DFT results

1. orthorhombic Al3GaN3P (Amm2), at 6 GPa: r2SCAN meta-GGA lattice constant a 3.257 Å, lattice constant b 6.628 Å, lattice constant c 9.109 Å, density 3.778 g/cm³, mean distance to the nearest neighbour 1.961 Å, shortest distance from Al to its first shell of neighbours 1.914 Å
2. tetragonal SnZrO4 (I-4m2): HSE06+BSE binding energy of the lowest direct exciton 0.444 eV, energy of the lowest bright exciton 4.766 eV, refractive index at 589 nm with excitons 2.081
3. rhombohedral Al2In3P2Sb3 (R3m): r2SCAN meta-GGA volume 28.9 Å³/atom
4. monoclinic SnCdCu2SeTe3 (Cm), +3% uniaxial deformation along [010]: HISS volume 29.0 Å³/atom
5. coesite (SiO2): B3LYP theoretical band gap 8.05 eV; vs expt.: SiO2 (phase not stated): band gap = 9.0 eV (300 K)
6. cubic FeSi (Pm-3m), at 9 GPa: HSE03 volume 9.7 Å³/atom
7. Ga3AlP2N2 (Pmm2): PET-OMat-S (machine-learned potential) bulk modulus 107 GPa
8. orthorhombic AlTaZr4 (Amm2): AM05 (remark: doubtful: it includes the strain energy of another functional's geometry) energy of mixing from Ta5Al and Zr5Al in the Cmmm structure 58.75 meV/atom
9. cubic PbCuRh2 (Fm-3m): GGA-PBEsol (remark: without LO-TO splitting) highest zone-center phonon frequency 189 cm-1
10. tetragonal FeCu2Br4 (I-42m): DFT-LDA volume 22.1 Å³/atom
11. BaSr3O4 (Pm-3m): r2SCAN meta-GGA formation energy -2.88 eV/atom
12. monoclinic Sn2Sb2Te5 (Cm): MACE-MPA-0 (machine-learned potential) highest zone-centre vibration of the computed cell 131.6 cm⁻¹
13. CdAsS2Br (C2/m): r²SCAN+D4 formation energy -0.62 eV/atom
14. tetragonal Ag2TeI4 (I4/m): GGA-PBEsol volume 34.6 Å³/atom
15. KBaSeI (P4/mmm): DFT-LDA formation energy -1.83 eV/atom
16. monoclinic Al4AsSbBi2 (P2/m): DFT-LDA (remark: doubtful) density of states within about 0.2 eV of the Fermi level 0.479 states/eV per atom
17. orthorhombic AgRb2Sb (Cmcm): GGA-PBEsol formation energy -0.36 eV/atom
18. orthorhombic ZnCd3S2Te2 (Pmm2): optB88-vdW volume 29.3 Å³/atom
19. orthorhombic MoYN3 (Ama2): GGA-PBEsol volume 14.3 Å³/atom
20. monoclinic Y2H2SeS3 (Pm), -1.5% uniaxial deformation along [010]: optB88-vdW volume 21.6 Å³/atom
21. cubic Ag2LiSi (Fm-3m): r2SCAN meta-GGA formation energy -0.07 eV/atom
22. tetragonal Mo5Nb2Ta (I4/mmm): DFT-LDA density of states within about 0.2 eV of the Fermi level 0.514 states/eV per atom
23. tetragonal KNa2PO4 (I-42m): GGA-PBEsol (remark: without LO-TO splitting) highest zone-center phonon frequency 979 cm-1
24. rhombohedral ZnRb4As2 (R-3m): GGA-PBEsol lowest optical phonon at the zone centre (negative if imaginary) 31.13 cm⁻¹
25. BaSeO3 (P21/m): GLLB-SC theoretical band gap 6.40 eV
26. rhombohedral CrGeSTe (R-3m): r2SCAN meta-GGA (remark: doubtful: it relaxed to a cell whose proportions differ from the given one's by over 8%) net magnetic moment 1.00 μB/atom
27. cubic perovskite MoBaO3 (Pm-3m), -2% uniaxial deformation along [111]: PET-OMAD-S (machine-learned potential) (remark: without LO-TO splitting) highest zone-center phonon frequency 554 cm-1
28. AgAlS2 (R3m): GGA-PBEsol volume 18.0 Å³/atom; vs expt.: AgAlS2 (P3m1): volume = 18.14 Å³/atom (diffraction)
29. rhombohedral Bi6Ag3Pt2Ni (R-3): HSE06 hybrid DFT formation energy -0.15 eV/atom
30. rhombohedral OsRbF6 (R-3m): SCAN net magnetic moment 0.38 μB/atom
31. monoclinic SnSrBr4 (P2/m): r²SCAN+rVV10 volume 35.2 Å³/atom
32. trigonal Sr2CN2F2 (P-3m1): r2SCAN meta-GGA formation energy -2.42 eV/atom